First-principles data

The (10-13) surface of Ti4PN3 (P63/mmc) was studied in DFT-r2SCAN, where its surface energy equals 2.02 J/m2.
As measured, Bi2TeSe2 (R-3m) has a formation enthalpy of -128 kJ/mol, or -0.265 eV/atom. Within HSE06+D3, Bi2TeSe2 (R3m) is found to have a formation energy of -0.38 eV/atom.
Ta3Al (Pm-3n) was studied in revTPSS, where its density equals 13.86 g/cm³ and its states at Fermi level equals 1.47 per eV per atom.
Within DFT-HSE06, CsLiZnS2 (I-4m2) is found to have a calculated band gap of 3.70 eV.
Within rev-vdW-DF2, PbSb2Te4 (R-3m) is found to have a density of 6.85 g/cm³ and an energy above competing phases of 6 meV/atom.
Within r2SCAN+rVV10, AcIn4 (Imma) is found to have a plasma frequency along a of 4.64 eV, a plasma frequency along b of 3.81 eV, a plasma frequency along c of 4.11 eV and a highest plasma frequency of any direction of 4.64 eV.
Measurements on Sb2Te2Se (R-3m) find a band gap of 0.34 eV (296 K, optical transmission). tetradymite-type Sb2Te2Se (R-3m) was studied in DFT-HSE06, where its calculated least direct gap equals 0.39 eV and its calculated band gap with spin-orbit coupling equals 0.09 eV.
Experimentally, Co (α, hcp, P63/mmc) has a density of 8.9 g/cm³ (293 K). bcc Co was studied in OFR2, where its density equals 9.14 g/cm³ and its states at Fermi level equals 1.14 per eV per atom.